{"compound": "MnFe2", "space_group": "C2/m", "method": "DFT (PBEsol)", "lattice constant a [Å]": 7.751, "lattice constant b [Å]": 3.457, "lattice constant c [Å]": 2.462, "density [g/cm³]": 8.787, "mean distance to the nearest neighbour [Å]": 2.428, "β of the conventional cell [°]": 107.3}
{"compound": "IrNi3Ge2Si2", "space_group": "Pm", "system": "+2% biaxial strain in the (001) plane", "method": "DFT (PBEsol)", "volume [Å³ per atom]": 13.3}
{"compound": "Bi2SbSe3", "space_group": "P3m1", "system": "+2% biaxial strain in the (0001) plane, other dimensions held", "method": "PET-OMAD-S+D3(BJ) (machine-learned potential)", "energy relative to the unstrained cell [meV/atom]": 6.763, "mean in-plane stress, positive in tension [GPa]": 1.944}
{"compound": "LaScTa2O8", "space_group": "P2", "system": "on the lattice of LaYTa2O8", "method": "DFT (PBEsol)", "theoretical smallest direct gap [eV]": 3.852}
{"compound": "KCuCl2", "space_group": "P4/mmm", "system": "on the lattice of AgCuCl2", "method": "DFT (PBE)", "lowest optical phonon at the zone centre (negative if imaginary) [cm⁻¹]": -125.1}
{"compound": "B2PN", "space_group": "P-4m2", "method": "DFT (PBE)", "hole mass (harmonic mean over directions) [m_e]": 0.279, "shear modulus (Hill average) [GPa]": 209.4, "Young's modulus (Hill average) [GPa]": 477.1, "elastic constant C11 [GPa]": 496.5, "elastic constant C12 [GPa]": 36.23}
{"compound": "CuScOS", "space_group": "R3m", "method": "DFT (PBEsol)", "theoretical smallest direct gap [eV]": 1.087}
{"compound": "YScN2", "space_group": "Cm", "method": "DFT (PBE)", "remark": "doubtful: it includes the strain energy of another functional's geometry", "formation energy [eV per atom]": -1.75}
{"compound": "Ni4Mn3Al", "space_group": "Im-3m", "method": "DFT (PBE)", "theoretical band gap [eV]": 0.00}
{"compound": "Li2AgBi", "space_group": "F-43m", "system": "+1% uniaxial strain along [001]", "method": "WC", "density of states within about 0.2 eV of the Fermi level [states/eV per atom]": 0.066}
{"compound": "Ta3VO10", "space_group": "Pm", "system": "+1.6% biaxial strain in the (001) plane", "method": "r2SCAN meta-GGA", "volume [Å³ per atom]": 13.7}
{"compound": "SiC2 (silicon dicarbide)", "space_group": "P-3m1", "method": "DFT (PBEsol)", "remark": "without LO-TO splitting", "highest zone-center phonon [cm⁻¹]": 1128}
{"compound": "alpha-tin", "space_group": "Fd-3m", "system": "at 6 GPa", "method": "GFN1-xTB (tight binding)", "remark": "without LO-TO splitting", "highest zone-center phonon [cm⁻¹]": 238, "lab value": "Sn (alpha-Sn, diamond structure, Fd-3m): highest zone-centre phonon = 197 cm⁻¹ (film, Raman spectroscopy)"}
{"compound": "K2TaNbO6", "space_group": "Fm-3m", "method": "r2SCAN meta-GGA", "volume [Å³ per atom]": 12.7}
{"compound": "Zn2SnGeO6", "space_group": "R3", "system": "+1.5% biaxial strain in the (0001) plane", "method": "r2SCAN meta-GGA", "electron effective mass [electron masses]": 0.22}
{"compound": "CoNiGe4", "space_group": "R-3m", "method": "WC", "volume [Å³ per atom]": 15.1}
{"compound": "AlSb", "space_group": "F-43m", "system": "-1.5% biaxial strain in the (001) plane", "method": "SevenNet-l3i5+D3(BJ) (machine-learned potential)", "volume [Å³ per atom]": 28.9, "lab value": "unstrained AlSb (F-43m): volume = 28.86 Å³/atom (diffraction)"}
{"compound": "AlTaO4", "space_group": "Cmc21", "system": "+4.5% shear strain between [001] and [010]", "method": "r2SCAN meta-GGA", "energy relative to the unstrained cell [meV/atom]": 8.031, "shear stress [GPa]": 4.781}
{"compound": "ZrWTe8", "space_group": "P422", "system": "-2% biaxial strain in the (110) plane", "method": "DFT (PBEsol)", "density of states within about 0.2 eV of the Fermi level [states/eV per atom]": 0.284, "energy relative to the unstrained cell [meV/atom]": 6.646, "mean in-plane stress, positive in tension [GPa]": -1.842}
{"compound": "In2ClBr", "space_group": "P4/mmm", "method": "DFT (PBE)", "remark": "without LO-TO splitting", "highest zone-center phonon [cm⁻¹]": 126}
{"compound": "Ir2Pd", "space_group": "I4/mmm", "system": "+1.6% biaxial strain in the (001) plane, other dimensions held", "method": "PBE+SOC", "theoretical band gap [eV]": 0.00}
{"compound": "Na4Mg2SeS3", "space_group": "Amm2", "method": "HSE06@PBE", "theoretical band gap [eV]": 3.40}
{"compound": "HfSn3S8", "space_group": "Pmmm", "method": "DFT (PBEsol)", "volume [Å³ per atom]": 22.3}
{"compound": "Y2GeSiO7", "space_group": "Cm", "system": "+1.5% biaxial strain in the (010) plane, other dimensions held", "method": "DFT (PBE)", "mean distance to the nearest neighbour [Å]": 1.808, "shortest distance from Ge to its first shell of neighbours [Å]": 1.767, "longest distance from Ge to its first shell of neighbours [Å]": 1.778}
{"compound": "BaSr2Ti3O9", "space_group": "P-3m1", "method": "DFT-LDA", "remark": "doubtful: it includes the strain energy of another functional's geometry", "formation energy [eV per atom]": -3.51}
{"compound": "Mn3Ni3AsP2", "space_group": "P-6", "system": "+1.2% biaxial strain in the (0001) plane", "method": "DFT (PBEsol)", "magnetic moment [μB per atom]": 0.77}
{"compound": "ZnSiN2", "space_group": "P3m1", "method": "HSE06 hybrid DFT", "theoretical band gap [eV]": 1.89}
{"compound": "Mg2PdZn", "space_group": "P4/mmm", "system": "+1% uniaxial strain along [001], other dimensions held", "method": "DFT (PBEsol)", "remark": "without LO-TO splitting", "highest zone-center phonon [cm⁻¹]": 290}
{"compound": "MnCo2Au", "space_group": "Pmm2", "method": "DFT (PBE)", "density of states within about 0.2 eV of the Fermi level [states/eV per atom]": 0.930, "mean Fermi velocity [10⁵ m/s]": 2.300, "spin polarisation near the Fermi level [%]": -65.61, "largest spin moment on one atom [μB]": 3.456}
{"compound": "rutile-type iridium oxide", "system": "+1% uniaxial strain along [001]", "method": "DFT (PBEsol)", "lowest optical phonon at the zone centre (negative if imaginary) [cm⁻¹]": 181.0}
{"compound": "stishovite (SiO2)", "space_group": "P42/mnm", "system": "at 3 GPa", "method": "GW (G₀W₀@PBE)", "theoretical band gap [eV]": 7.96, "lab value": "SiO2 (P42/mnm) at ambient pressure: optical gap = 8.75 eV (single crystal, 290 K, optical absorption threshold)"}
{"compound": "Li2IrO3", "space_group": "C2/m", "system": "+3% uniaxial strain along [001], other dimensions held", "method": "DFT (PBEsol)", "mean distance to the nearest neighbour [Å]": 1.879, "shortest distance from O to its first shell of neighbours [Å]": 1.792, "longest distance from O to its first shell of neighbours [Å]": 2.427}